Simulation summary

We ran rSCAN on aluminium nitride (AlN) [R3m] ([0001] axis strained uniaxially by -0.8%) and found that its calculated smallest direct gap is 4.928 eV. Measurements on AlN (F-43m) find a smallest direct gap of 5.93 eV (film, spectroscopic ellipsometry).
When Ca$_{2}$Zn$_{3}$STe$_{4}$ [R3m] is calculated with HSE06 (remark: doubtful: it includes the strain energy of another functional's geometry), the ΔH$_{f}$ is -1.05 eV per atom.
We ran r2SCAN on HfPd$_{2}$P$_{2}$ [P$\bar{3}$m1] and found that its DOS near E$_{F}$ (about ±0.2 eV) is 0.596 states/eV per atom, its intraband plasma frequency ω$_{p}$ (isotropic average) is 5.885 eV, its free-carrier plasma energy in the ab plane is 5.774 eV, its Drude plasma frequency for light polarized along c is 6.102 eV, its bulk resistivity × MFP, directional mean is 8.930 10⁻¹⁶ Ω m² and its in-plane ρ$_{0}$ × λ (⊥ c) is 9.226 10⁻¹⁶ Ω m².
When Ca$_{2}$CdZnSe$_{2}$S$_{2}$ [C2] is calculated with r2SCAN, the directionally averaged hole effective mass (harmonic mean) is 2.507 m_e.
We ran r2SCAN on trihafnium tetranitride (Hf$_{3}$N$_{4}$) [Pnma] and found that its lowest zone-centre optic mode frequency (negative when imaginary) is 46.13 cm^-1.
When BaCaOS [P6$_{3}$mc] is calculated with LDA, the ΔH$_{f}$ is -2.59 eV per atom.
When Mg2Ge4S3Se3 [Cm] is calculated with r2SCAN (remark: without LO-TO splitting), the maximum zone-center phonon frequency (no LO-TO splitting) is 284 cm^-1.
We ran HISS+SOC on AgHgInSe$_{3}$ [Cm] and found that its calculated smallest direct gap is 0.618 eV.